{"formula": "ordered In0.5Ga0.5N", "sg": "I-42d, #122", "xc": "GGA-PBE", "volume [Å³ per atom]": 13.8}
{"formula": "Ti2ZrBa3O9", "sg": "Cmm2, #35", "xc": "r²SCAN", "lattice constant a [Å]": 5.719, "lattice constant b [Å]": 17.16, "lattice constant c [Å]": 4.172, "density [g/cm³]": 6.026, "mean distance to the nearest neighbour [Å]": 2.117}
{"formula": "defect chalcopyrite CdIn2Te4", "sg": "I-4", "case": "-0.8% uniaxial strain along [001]", "xc": "GGA-PBE", "hole mass (harmonic mean over directions) [m_e]": 0.197}
{"formula": "MoW2O9", "sg": "Cmmm, #65", "case": "under uniaxial strain of +1.2% in the [010] direction", "xc": "PET-OMAD-S (machine-learned potential)", "volume [Å³ per atom]": 15.1}
{"formula": "rocksalt RbBr", "xc": "PBE+D3(BJ)+SOC", "hole mass (harmonic mean over directions) [m_e]": 1.457}
{"formula": "ordered In0.2Ga0.6Al0.2Sb0.2As0.8", "sg": "Cm, #8", "xc": "r²SCAN", "volume [Å³ per atom]": 25.1}
{"formula": "NbC", "sg": "P6_3/mmc, #194", "experimental value": "NbC (Fm-3m): Debye temperature 761 K (calorimetric, per gram-atom basis, average or preferred value, low-temperature heat capacity)", "xc": "GGA-PBE", "elastic Debye temperature [K]": 619.2}
{"formula": "BiSbTe3", "sg": "Pmc21", "xc": "MACE-MPA-0 (machine-learned potential)", "volume [Å³ per atom]": 37.1}
{"formula": "ordered Ge0.5Si0.5O2", "sg": "P2_1, #4", "case": "in the SnSiO4 lattice", "xc": "GGA-PBE", "theoretical smallest direct gap [eV]": 3.907}
{"formula": "ordered Sc0.8In0.2N", "sg": "C2/m, #12", "case": "(001) in-plane biaxial strain of -0.8%", "xc": "GGA-PBE", "energy relative to the unstrained cell [meV/atom]": 2.052, "mean in-plane stress, positive in tension [GPa]": -3.321}
{"formula": "SbGaP2", "sg": "P3m1, #156", "xc": "GGA-PBE", "density of states within about 0.2 eV of the Fermi level [states/eV per atom]": 0.369}
{"formula": "In5N2P3", "sg": "Cm, #8", "case": "(11-20) in-plane biaxial strain of -2%", "xc": "r²SCAN", "volume [Å³ per atom]": 21.0}
{"formula": "InGaSeTe", "sg": "Fmmm", "case": "+1.2% uniaxial strain along [100]", "xc": "SevenNet-0 (machine-learned potential)", "energy relative to the unstrained cell [meV/atom]": 0.623, "uniaxial stress, positive in tension [GPa]": 0.566}
{"formula": "GaSc3YN5", "sg": "Cm, #8", "xc": "PET-OMAD-S (machine-learned potential)", "bulk modulus [GPa]": 175}
{"formula": "LaBN2", "sg": "P-1, #2", "case": "(010) in-plane biaxial strain of +1.5%", "experimental value": "unstrained LaBN2 (P-1): volume 12.64 Å³/atom (diffraction)", "xc": "GGA-PBEsol", "volume [Å³ per atom]": 12.6}
{"formula": "Mn3CrAgO8", "sg": "C2/m, #12", "xc": "GGA-PBE", "net moment [μB per atom]": 0.00}
{"formula": "Cs2S", "sg": "P42/mnm", "xc": "r2SCAN+D3(BJ)", "remark": "doubtful", "hole mass (harmonic mean over directions) [m_e]": 1.637}
{"formula": "ZnSnTe2", "sg": "P-6m2, #187", "xc": "r2SCANh", "theoretical band gap [eV]": 1.43}
{"formula": "SrH2", "sg": "Pnma, #62", "case": "in the CaH2 lattice", "xc": "GGA-PBEsol", "mean distance to the nearest neighbour [Å]": 2.284, "mean distance from the Sr site to its 9 nearest neighbours [Å]": 2.376}
{"formula": "Y2InAlN4", "sg": "P3m1", "xc": "DFT-LDA", "hole mass (harmonic mean over directions) [m_e]": 1.808}
{"formula": "SbB3N4", "sg": "P-6m2", "xc": "GGA-PBEsol", "remark": "doubtful: it includes the strain energy of another functional's geometry", "energy of formation [eV per atom]": 1.04}
{"formula": "ordered InTe0.25Se0.5S0.25", "sg": "P3m1, #156", "case": "under uniaxial strain of -3.6% in the [1-100] direction", "xc": "PBE+D3(BJ)", "mean transverse strain [%]": 0.999}
{"formula": "GaInNAs", "sg": "R3m, #160", "case": "shear strain of +1.12% between the [0001] and [1-100] directions", "xc": "GGA-PBEsol", "mean distance to the nearest neighbour [Å]": 2.237, "shortest distance from Ga to its first shell of neighbours [Å]": 2.132, "longest distance from Ga to its first shell of neighbours [Å]": 2.133}
{"formula": "Cr2CdS4 thiospinel", "case": "alternating spin-up and spin-down (001) planes", "experimental value": "Cr2CdS4 (normal cubic spinel, Fd-3m): ordered moment 3 μB (single crystal, for Cr, 2 K, SQUID magnetometry)", "xc": "GGA-PBEsol", "largest spin moment on one atom [μB]": 2.552, "energy relative to the ferromagnetic start [meV per Cr atom]": 43.59}